First-principles data

K2MoCl6 [Fm-3m]; GGA-PBEsol; V/N 25 Å³ per atom; vs experimental value: volume 26.55 Å³/atom (diffraction)